First-principles data

tetragonal Zn3MnTe4 in P-42m, No. 111 (under biaxial strain of -1.6% in the (110) plane) was studied in HSE06, where its total magnetic moment per atom equals 0.00 μB/atom.
Within r2SCAN, tetragonal AlCo2FeC in P4/mmm, No. 123 is found to have a total magnetic moment per atom of 0.79 μB/atom.
Within AM05, trigonal Ga2Ni3Mn in P-3m1, No. 164 is found to have a total magnetic moment per atom of 0.65 μB/atom.
Within vdW-DF-cx+U, tetragonal Ru2TbB2 in I4/mmm, No. 139 is found to have a total magnetic moment per atom of 1.22 μB/atom.
Within HSE06, trigonal CuLi3Ni8 in P-3m1, No. 164 is found to have a total magnetic moment per atom of 0.49 μB/atom.
Experimentally, NiFe2Si (F-43m) has a saturation moment per atom of 1.025 μB (inverse Heusler, Hg2CuTi type, SQUID magnetometry). Within r2SCAN, inverse Heusler NiFe2Si is found to have a total magnetic moment per atom of 1.35 μB/atom.
trigonal CrHf2N in P-3m1, No. 164 was studied in AM05, where its total magnetic moment per atom equals 0.00 μB/atom.
cubic AuZnV6 in Pm-3, No. 200 was studied in LDA+SOC, where its total magnetic moment per atom equals 0.15 μB/atom.
Zr2VW in R-3m was studied in LDA (VWN), where its total magnetic moment per atom equals 0.00 μB/atom.
Experiment gives unstrained AlFeCo2 (Fm-3m) a saturation moment per atom of 1.35 μB (polycrystal, 4.2 K, SQUID magnetometry). L21 AlFeCo2 (uniaxially strained by -1.5% along [111]) was studied in LDA, where its total magnetic moment per atom equals 1.21 μB/atom.
tetragonal PdCu2Cr in P4/mmm, No. 123 was studied in LDA+SOC, where its total magnetic moment per atom equals 1.01 μB/atom.
Rh6CuNiAl4 in I4/mmm was studied in LDA, where its total magnetic moment per atom equals 0.13 μB/atom.
Within LAK, trigonal RuPbTeO6 in P312, No. 149 (under biaxial strain of +1% in the (0001) plane) is found to have a total magnetic moment per atom of 0.22 μB/atom.
triclinic Al3Gd2LaTe6 in P1, No. 1 was studied in HSE06, where its total magnetic moment per atom equals 1.17 μB/atom.
Within PBEsol+SOC, CoCu2 in C2/m is found to have a total magnetic moment per atom of 0.53 μB/atom.
Within MS-PBEl, trigonal WVSe2Te2 in P3m1, No. 156 is found to have a total magnetic moment per atom of 0.16 μB/atom.
tetragonal CoSi2 in P4/mmm, No. 123 was studied in r2SCAN, where its total magnetic moment per atom equals 0.17 μB/atom.
tetragonal Al3Rh2Mn in P4/mmm, No. 123 (under biaxial strain of -0.75% in the (001) plane) was studied in HSE06, where its total magnetic moment per atom equals 0.51 μB/atom.
trigonal MoV3Se2Te6 in P3m1, No. 156 (at the lattice parameters of W3MoSe2Te6) was studied in LDA, where its total magnetic moment per atom equals 0.11 μB/atom.
Within HSE06, cubic GaZnTiCa in F-43m, No. 216 is found to have a total magnetic moment per atom of 0.41 μB/atom.
hexagonal VNbCN in P-6m2, No. 187 was studied in r2SCAN+SOC, where its total magnetic moment per atom equals 0.19 μB/atom.
Fe4Ga4SiGe in C2/m was studied in optB86b-vdW (remark: not the ground state), where its total magnetic moment per atom equals 0.59 μB/atom.
rhombohedral V2TaS6 in R-3, No. 148 was studied in v2-sregTM, where its total magnetic moment per atom equals 0.32 μB/atom.
When NiPt (disordered, Fm-3m) is measured, the saturation moment per atom is 0.25 μB (disordered, vibrating sample magnetometer). Within r2SCAN, rhombohedral NiPt in R-3m, No. 166 is found to have a total magnetic moment per atom of 0.56 μB/atom.
rhombohedral MoMgF6 in R-3, No. 148 was studied in HSE06, where its total magnetic moment per atom equals 0.25 μB/atom.
monoclinic Mn3HgSTe3 in C2, No. 5 was studied in TASK, where its total magnetic moment per atom equals 0.00 μB/atom.
Within LDA, CuSiSO2 in Pmc21 (at 4 GPa) (remark: doubtful) is found to have a total magnetic moment per atom of 0.00 μB/atom.
Within OFR2, Cu2InMnSe4 in I-42m is found to have a total magnetic moment per atom of 0.50 μB/atom.
Within PBEsol+SOC, monoclinic IrFe5 in C2/m, No. 12 is found to have a total magnetic moment per atom of 2.12 μB/atom.
Within PBEsol, tetragonal RhCo4 in I4/m, No. 87 (under biaxial strain of +1% in the (001) plane) is found to have a total magnetic moment per atom of 1.51 μB/atom.
ErOF in R-3m was studied in PBEsol, where its total magnetic moment per atom equals 1.00 μB/atom.
rhombohedral MnPdO2 in R-3m, No. 166 (at the lattice parameters of PdCoO2) was studied in LAK, where its total magnetic moment per atom equals 0.52 μB/atom.